First-principles data

[PBE+D3(BJ)] ordered In0.5Ga0.5AlO3 (R3, #146), (0001) biaxial strain, ε = -2.4%: volume = 9.5 Å³/atom
[SevenNet-0 (machine-learned potential)] HgTe (P3221): volume = 33.2 Å³/atom [experiment: HgTe (F-43m): volume 33.70 Å³/atom (diffraction)]
[r²SCAN] ordered W0.5Mo0.5O3 (P4/mmm, #123), P = 2.5 GPa: volume = 13.6 Å³/atom
[PW91] TiNbSi4 (F222, #22): volume = 14.6 Å³/atom
[GFN1-xTB (tight binding)] ordered WS0.25Se1.75 (P3m1, #156): volume = 18.6 Å³/atom
[CHGNet 0.3.0+D3(BJ) (machine-learned potential)] quartz (SiO2) (P3221, #154): volume = 12.7 Å³/atom [experiment: volume 12.55 Å³/atom (diffraction)]
[GGA-PBE] ordered Zr0.5Ti0.5O2 (I-4m2, #119), (001) biaxial strain, ε = +3%: volume = 13.4 Å³/atom
[PBE+D3(BJ)] TaVS5 (Pmm2, #25): volume = 23.8 Å³/atom
[GGA-PBEsol] ZrTaCSi (R3m, #160): volume = 14.7 Å³/atom
[MACE-MPA-0 (machine-learned potential)] SnO (F-43m, #216): volume = 20.9 Å³/atom [experiment: SnO (P4/nmm): volume 18.13 Å³/atom (296 K, diffraction)]
[GGA-PBEsol] L21-TiNi2Al: volume = 12.4 Å³/atom
[PET-OMAD-S (machine-learned potential)] Cs3LaBr6 (Fm-3m, #225): volume = 48.4 Å³/atom